hexagonal GaCr8Ge3C4 (P-6m2) was studied in r²SCAN, where its volume equals 11.7 Å³/atom. Within r²SCAN, monoclinic Al3AgO5 (P21/m) is found to have a volume of 9.9 Å³/atom. Within r²SCAN, monoclinic ZnSr4O5 (C2/m) is found to have a volume of 16.1 Å³/atom. Within r²SCAN, monoclinic BiGdO3 (P21/m) is found to have a volume of 15.0 Å³/atom. Within r²SCAN+rVV10, WSi2O7 (C2) is found to have a volume of 14.1 Å³/atom. Fe2CuAuP2 (P4mm) was studied in r²SCAN+rVV10, where its volume equals 12.7 Å³/atom. Within r²SCAN+rVV10, rhombohedral PtAg4Se3 (R-3) is found to have a volume of 19.8 Å³/atom. Fe20Be20AlSi19 (P4) was studied in r²SCAN, where its volume equals 9.6 Å³/atom. Mo3O5 (C2/m) was studied in r²SCAN+U, where its volume equals 12.7 Å³/atom. Within r²SCAN+rVV10, orthorhombic V3Te2Se (Pbcm) is found to have a volume of 21.1 Å³/atom. Within r²SCANh, PrY3H6 (P-3m1) is found to have a volume of 14.3 Å³/atom. Within r²SCAN+rVV10, BiMoSbSe5 (P1) is found to have a volume of 26.8 Å³/atom. CsFeO2 (Pnma) was studied in HSE, where its volume equals 18.8 Å³/atom. Within r²SCANh, orthorhombic Ti2PdO6 (Cmmm) is found to have a volume of 10.4 Å³/atom. Within r²SCAN, monoclinic W3Ge2 (P21/m) (NM calculation) is found to have a volume of 18.5 Å³/atom. tetragonal TiSc2Si (P42/n) was studied in r²SCAN, where its volume equals 19.6 Å³/atom. Y2TaS5 (P21/m) was studied in r²SCAN+rVV10, where its volume equals 20.5 Å³/atom. monoclinic NbInS4 (P2/c) (NM calculation) was studied in r²SCAN+rVV10, where its volume equals 21.9 Å³/atom. Within r²SCAN, ZrOsB4 (Pbam) is found to have a volume of 9.6 Å³/atom. tetragonal TiBeLi2O4 (I-4) was studied in r²SCAN, where its volume equals 9.7 Å³/atom. tetragonal HgGeMoBr6 (P4/nmm) was studied in r²SCAN+rVV10, where its volume equals 33.1 Å³/atom. Within r²SCAN+rVV10, tetragonal Zn8Cd14Ag22S9 (P-4m2) is found to have a volume of 18.9 Å³/atom. Within r²SCAN, trigonal AgNaF2 (P3m1) is found to have a volume of 14.1 Å³/atom. Experiment gives FeCl2 (R-3m) a volume of 21.91 Å³/atom (diffraction). Within r²SCAN+U+rVV10, trigonal FeCl2 (P-3m1) is found to have a volume of 21.6 Å³/atom. Experimentally, AlSb (F-43m) has a volume of 28.86 Å³/atom (diffraction). Within r²SCAN+rVV10, wurtzite AlSb is found to have a volume of 29.2 Å³/atom. Within r²SCAN, Mg3FeRu3Sb2TeO20 (Cmm2) is found to have a volume of 10.8 Å³/atom. Within r²SCAN, tetragonal NiMnYGe2 (P4/nmm) is found to have a volume of 17.0 Å³/atom. Within GGA-PBEsol, Mn2B5 (P63/mmc) is found to have a volume of 7.3 Å³/atom. trigonal ZrScMgN3 (P3m1) was studied in r²SCAN, where its volume equals 11.5 Å³/atom. monoclinic WSr3P4 (P21/c) was studied in r²SCAN, where its volume equals 27.6 Å³/atom. Within r²SCAN+rVV10, monoclinic SbSe2 (C2/m) is found to have a volume of 27.8 Å³/atom. Within r²SCAN, Os12Ir5B17 (P-6m2) is found to have a volume of 10.4 Å³/atom.